DFT results

Formula & Symmetry & System & measured & Theory & Remark & Result \\
\hline
CuNiV & No. 44 & -1.5% uniaxial deformation along [001] & - & r2SCAN meta-GGA & doubtful: the k-mesh, or the interpolation on it, may be too coarse & density of states at the Fermi level 0.613 states/eV per atom \\
NbTiBa2Se6 & No. 164 & - & - & DFT-LDA & doubtful & density of states at the Fermi level 0.143 states/eV per atom \\
CSi3 & No. 115 & [100], [001] shear strain component = +6.75% & - & GFN1-xTB (tight binding) & - & density of states at the Fermi level 0.095 states/eV per atom; energy relative to the unstrained cell 20.45 meV/atom; shear stress 6.019 GPa \\
Al2CoRu & No. 123 & - & - & DFT (PBE) & - & density of states at the Fermi level 0.562 states/eV per atom; mean Fermi velocity 3.872 10⁵ m/s \\
hexagonal Ag2O & P-3m1 & -1% uniaxial strain along [11-20] & - & r2SCAN meta-GGA & - & density of states at the Fermi level 0.629 states/eV per atom; mean Fermi velocity 3.732 10⁵ m/s; energy relative to the unstrained cell 0.220 meV/atom; uniaxial stress, positive in tension -0.495 GPa \\
PdNiSi2 & No. 4 & - & - & DFT (PBE) & - & density of states at the Fermi level 0.261 states/eV per atom \\
rock-salt CdTe & Fm-3m & +0.5% biaxial strain in the (001) plane & - & DFT (PBEsol) & doubtful & density of states at the Fermi level 0.496 states/eV per atom \\
ordered Sn0.25Si0.25Ge0.5 & No. 156 & under biaxial strain of +3% in the (0001) plane & - & DFT-LDA & - & density of states at the Fermi level 0.069 states/eV per atom; energy relative to the unstrained cell 19.59 meV/atom; mean in-plane stress, positive in tension 4.163 GPa \\
NiCoSi & No. 216 & - & - & DFT-LDA & doubtful & density of states at the Fermi level 1.384 states/eV per atom; spin polarisation near the Fermi level -47.27 %; largest spin moment on one atom 0.634 μB \\
MoWGeSi3 & No. 99 & - & - & LDA+SOC & - & density of states at the Fermi level 0.109 states/eV per atom \\
TlAgTiMg & No. 216 & - & - & DFT (PBEsol) & - & density of states at the Fermi level 0.645 states/eV per atom; mean Fermi velocity 2.770 10⁵ m/s \\
TiLaO3 & No. 156 & same cell size and shape as LaScO3 & unstrained TiLaO3 (orthorhombically distorted perovskite, Pnma): ordered moment 0.46 μB (for Ti, neutron scattering) & DFT (PBE) & - & density of states at the Fermi level 0.495 states/eV per atom; spin polarisation near the Fermi level 99.56 %; largest spin moment on one atom 0.769 μB \\
Mo4Nb2WNi & No. 123 & under biaxial strain of +0.5% in the (001) plane & - & DFT (PBE) & - & density of states at the Fermi level 1.256 states/eV per atom; mean in-plane stress, positive in tension 1.777 GPa \\
ZnCoFeSi & No. 216 & - & - & SCAN & - & density of states at the Fermi level 0.572 states/eV per atom; mean Fermi velocity 3.427 10⁵ m/s; spin polarisation near the Fermi level -60.46 %; largest spin moment on one atom 2.745 μB \\
LaTiY2O6 & P3m1 & - & - & WC & - & density of states at the Fermi level 0.248 states/eV per atom; spin polarisation near the Fermi level 100 %; largest spin moment on one atom 0.681 μB \\
L11 CuNi & No. 166 & at 4 GPa & - & DFT (PBEsol) & - & density of states at the Fermi level 0.764 states/eV per atom; mean Fermi velocity 3.956 10⁵ m/s \\
GaAlNSb & P3m1 & - & - & LDA (VWN) & - & density of states at the Fermi level 0.371 states/eV per atom \\
Heusler InNi2Mg & - & under biaxial strain of +1.5% in the (001) plane & - & optB88-vdW & - & density of states at the Fermi level 0.598 states/eV per atom; mean Fermi velocity 5.824 10⁵ m/s; energy relative to the unstrained cell 2.037 meV/atom; mean in-plane stress, positive in tension 1.377 GPa \\
InCuCs2Cl6 & No. 225 & - & - & DFT (PBEsol) & - & density of states at the Fermi level 0.094 states/eV per atom \\
FeHgBa2S4 & No. 123 & - & - & r2SCAN meta-GGA & - & density of states at the Fermi level 0.264 states/eV per atom; spin polarisation near the Fermi level -79.10 %; largest spin moment on one atom 2.927 μB \\
SnPbAu4P4 & No. 38 & biaxially strained by -2.25% in the (001) plane, cell otherwise fixed & - & r2SCAN meta-GGA & doubtful & density of states at the Fermi level 0.299 states/eV per atom \\
In2CS & R-3m & - & - & DFT (PBE) & - & density of states at the Fermi level 0.245 states/eV per atom; mean Fermi velocity 5.886 10⁵ m/s \\
PbSiGe2 & P3m1 & at 1.5 GPa & - & PW91 & - & density of states at the Fermi level 0.221 states/eV per atom; mean Fermi velocity 4.313 10⁵ m/s \\
WTa & No. 65 & - & - & AM05+SOC & - & density of states at the Fermi level 0.773 states/eV per atom; mean Fermi velocity 6.093 10⁵ m/s \\
C15 V2Hf & No. 227 & - & - & optB88-vdW & - & density of states at the Fermi level 2.248 states/eV per atom \\
Pt4YLaGe4 & No. 99 & - & - & DFT (PBE) & - & density of states at the Fermi level 0.552 states/eV per atom \\
rock-salt TiN & Fm-3m & - & - & DFT (PBE) & - & density of states at the Fermi level 0.430 states/eV per atom \\
Co4Fe4CN & No. 123 & - & - & r2SCAN meta-GGA & - & density of states at the Fermi level 0.701 states/eV per atom; spin polarisation near the Fermi level -71.64 %; largest spin moment on one atom 2.384 μB \\
Sn2CoAg5 & No. 25 & at 2.5 GPa & - & DFT (PBE) & - & density of states at the Fermi level 0.564 states/eV per atom; spin polarisation near the Fermi level -52.21 %; largest spin moment on one atom 1.218 μB \\
NbYC2 & No. 166 & - & - & r2SCAN meta-GGA & - & density of states at the Fermi level 0.151 states/eV per atom; mean Fermi velocity 5.493 10⁵ m/s \\
AlIn2Te2S2 & No. 156 & at 3 GPa & - & PBE+D3(BJ) & - & density of states at the Fermi level 0.452 states/eV per atom \\
CuZnSn2O6 & R3 & - & - & PBE+D3 & - & density of states at the Fermi level 0.484 states/eV per atom; spin polarisation near the Fermi level -100 %; largest spin moment on one atom 0.623 μB \\